Computed values

crystal & space group & case & functional & remark & result & lab value \\
\hline
Eu$_2$HFCl$_2$ & P$\bar{4}$m2 & (1,1) superlattice & PBEsol+SOC & - & max. atomic spin moment m$_s$ 6.622 μB; maximum magnitude of the site-projected orbital moment 0.072 μB & - \\
wolframite-type MnMoO$_4$ & P2/c & - & HSE06 & - & max. atomic spin moment m$_s$ 4.509 μB & - \\
BaSrFeRuO6 & F-43m & 1 + 1 superlattice & LAK & not the ground state & max. atomic spin moment m$_s$ 4.092 μB & - \\
SrMgCoGa$_2$ & P4/mmm & - & WC & doubtful & max. atomic spin moment m$_s$ 0.006 μB & - \\
KRbGd$_2$Se$_2$S$_2$ & P2/m & (1,1) superlattice & LC-ωPBE & - & max. atomic spin moment m$_s$ 6.992 μB & - \\
LaAmI$_6$ & P$\bar{6}$ & (1,1) superlattice & HSE06 & - & max. atomic spin moment m$_s$ 6.033 μB & - \\
MnSeS & P-3m1 & 2 + 2 superlattice & HSE06 & - & max. atomic spin moment m$_s$ 3.626 μB & - \\
Ca$_2$VO$_3$ & P$\bar{3}$m1 & - & r2SCAN & not the ground state & max. atomic spin moment m$_s$ 2.388 μB & - \\
CoF$_2$ & P4$_2$/mnm & - & HSE06 & - & max. atomic spin moment m$_s$ 2.792 μB & ordered moment 2.57 μB (rutile, powder, for Co, neutron diffraction) \\
NbVSe$_4$ & R3m & (1,1) superlattice & HSE06+D3(BJ) & - & max. atomic spin moment m$_s$ 1.417 μB & - \\
MgMnSe$_2$ & P4/nmm & (4,4) superlattice & HISS & not the ground state & max. atomic spin moment m$_s$ 4.720 μB & - \\
VSnO$_4$ & Cmmm & (1,1) superlattice & PBE0-1/3 & - & max. atomic spin moment m$_s$ 0.886 μB & - \\
EuLiTeF & P4/nmm & - & PBEsol & - & max. atomic spin moment m$_s$ 6.774 μB & - \\
GdInO$_3$ & P$\bar{3}$m1 & (2,2) superlattice & HSE06 & - & max. atomic spin moment m$_s$ 6.840 μB & - \\
ErPS4 & I41/amd & - & r2SCAN & - & max. atomic spin moment m$_s$ 2.803 μB & - \\
Sr$_2$MnZnO$_2$SeS & P3m1 & (2,2) superlattice & PBEsol & - & max. atomic spin moment m$_s$ 4.198 μB; optical transition energy (median) 5.928 eV & - \\
MnCdSe$_2$ & P$\bar{3}$m1 & (3,3) superlattice & r2SCAN & not the ground state & max. atomic spin moment m$_s$ 4.395 μB & - \\
Ca$_2$Eu$_2$As$_2$O & Cmm2 & (2,2) superlattice & HSE06 & - & max. atomic spin moment m$_s$ 6.917 μB & - \\
UOTe & P4/nmm & - & PBEsol & - & max. atomic spin moment m$_s$ 2.022 μB & ordered moment 2.1 μB (for U, neutron diffraction) \\
Na2ZnFeF6 & Amm2 & 2 + 2 superlattice & PBEsol & - & max. atomic spin moment m$_s$ 3.551 μB & - \\
Cu2CrSbTe4 & R-3m & 1 + 1 superlattice & LDA & - & max. atomic spin moment m$_s$ 3.211 μB & - \\
EuFCl & P4/nmm & - & HSEsol & - & max. atomic spin moment m$_s$ 6.733 μB & - \\
Fe$_6$Sc$_2$N & P4/mmm & - & HSE06 & - & max. atomic spin moment m$_s$ 2.666 μB & - \\
DyCuOSe & P4/nmm & - & r2SCAN & - & max. atomic spin moment m$_s$ 4.787 μB & - \\
hexagonal Gd2O3 & P-3m1 & - & r²SCAN+SOC & - & max. atomic spin moment m$_s$ 6.730 μB; maximum magnitude of the site-projected orbital moment 0.004 μB & - \\
HfVSe$_4$ & P$\bar{3}$m1 & - & HSE06+D3(BJ) & - & max. atomic spin moment m$_s$ 1.343 μB & - \\
AmOBr & P4/nmm & - & HSE06 & - & max. atomic spin moment m$_s$ 5.971 μB & - \\
Zr$_2$Ti$_2$Mn$_3$Rh & P4/mmm & (4,4) superlattice & WC & doubtful: the result may owe much to the strain of another method's geometry & max. atomic spin moment m$_s$ 2.833 μB & - \\
HoCsSe$_2$ & R$\bar{3}$m & - & r2SCAN & - & max. atomic spin moment m$_s$ 3.719 μB & - \\
Ag$_2$AlFeCl$_6$I$_2$ & P1 & (1,1) superlattice & mTASK & - & max. atomic spin moment m$_s$ 4.048 μB & - \\
NdSF & P4/nmm & - & HSE06 & - & max. atomic spin moment m$_s$ 2.839 μB & - \\
Y$_2$Co$_3$RuSi$_2$Ge$_2$ & Pmm2 & (1,1) superlattice & PBEsol & doubtful & max. atomic spin moment m$_s$ 0.140 μB & - \\